DFT results

compound  symmetry  system  theory  result  experiment
ε-indium(II) selenide  -  Hg-for-In substitution (Hg_In) (site 2 of 2), site fraction 1/16  PBE+D3(BJ)  cell parameter a 4.055 Å; unit-cell parameter c 16.33 Å; average nearest-neighbor distance at the 4-coordinate dopant site 2.721 Å; volume change per atom -0.871 %  -
orthorhombic hafnium platinum silicide HfPtSi  No. 62  -  DFT (r2SCAN)  cell parameter a 6.562 Å; b-axis length 3.882 Å; unit-cell parameter c 7.518 Å  a = 6.55, b = 3.881, c = 7.505 Å (quoted from experiment, on the paper's own axes)
Hf2TiC3  P-3m1  Mo substituting for Ti, 1 in 4  DFT-PBEsol  cell parameter a 3.189 Å; unit-cell parameter c 7.793 Å; average nearest-neighbor distance at the 6-coordinate dopant site 2.197 Å; volume change per atom -0.203 %  -
trigonal Si2CGe  No. 156  P-for-C substitution (P_C) (site 1 of 2), site fraction 1/8  DFT-PBE  cell parameter a 3.553 Å; unit-cell parameter c 11.83 Å; average nearest-neighbor distance at the 4-coordinate dopant site 2.350 Å; volume change per atom 4.344 %  -